Simulation summary

At the DFT-PBE level, HgSeTeZn (R3m, #160) (+2.4% biaxial strain in (0001), no Poisson relaxation) (remark: without LO-TO splitting) shows a highest zone-center phonon frequency of 184 cm-1.

According to DFT-PBE, Ga3AlO6 (Cm) (-1.5% uniaxial strain along [001]) has a calculated smallest direct gap of 2.827 eV. In the lab, Al0.5Ga1.5O3 (alloy, monoclinic beta, C2/m) shows a band gap of 5.15 eV (film, XPS energy loss onset).

According to DFT-PBEsol, ZrS2 (zirconium(IV) sulfide) (Fm-3m, #225) has a lattice constant a of 6.190 Å, a density of 4.351 g/cm³, a mean distance to the nearest neighbour of 2.680 Å and a shortest distance from Zr to another atom of 2.680 Å. When ZrS2 (hexagonal, P-3m1) is measured, the density is 3.82 g/cm³ (theoretical density).

According to rev-vdW-DF2, GeSb4SnTe8 (C2/m, #12) (+1% equibiaxial strain in (100)) has a lattice constant a of 27.23 Å, a lattice constant b of 4.372 Å, a lattice constant c of 7.592 Å, a density of 6.272 g/cm³, a mean distance to the nearest neighbour of 3.040 Å and a shortest distance from Sb to its first shell of neighbours of 3.021 Å.

At the DFT-r2SCAN level, cubic zinc telluride (+3.6% equibiaxial strain in (001)) shows a calculated smallest direct gap of 1.501 eV. Measurements on unstrained ZnTe (F-43m) find a band gap of 2.3 eV (bulk).

According to HSE06@PBE, HfZrO4 (P-4m2) (-1.5% biaxial strain in the (001) plane) has a calculated smallest direct gap of 6.466 eV.

At the DFT (LDA) level, ordered Sc0.75Al0.25N (Cmmm, #65) shows a longest distance from Sc to its first shell of neighbours of 2.229 Å.

At the DFT-PBE level, As3GaIn2 (Cc, #9) ([001]–[010] shear strain: +3%) shows a mean distance to the nearest neighbour of 2.556 Å, a shortest distance from Ga to its first shell of neighbours of 2.495 Å and a longest distance from Ga to its first shell of neighbours of 2.531 Å.

At the DFT (LDA) level, cubic perovskite BZO shows a volume of 14.3 Å³/atom. As measured, it has a volume of 14.73 Å³/atom (diffraction).

At the PET-OMat-S (machine-learned potential) level, Li2Zn (P6/mmm, #191) shows an elastic constant C44 of 12.00 GPa, a Poisson's ratio (Hill average) of 0.246, a longitudinal speed of sound in a polycrystal of 4.212 km/s, a transverse speed of sound in a polycrystal of 2.445 km/s and an elastic Debye temperature of 325.7 K.

According to revTPSS, Bi2GeSe2Te2 (Imm2, #44) (remark: doubtful: it includes the strain energy of another functional's geometry) has a formation energy of -0.18 eV/atom.

At the rev-vdW-DF2 level, Na2TeO3 (Pma2) shows a volume of 15.9 Å³/atom. Measurements on Na2TeO3 (P21/c) find a volume of 14.67 Å³/atom (diffraction).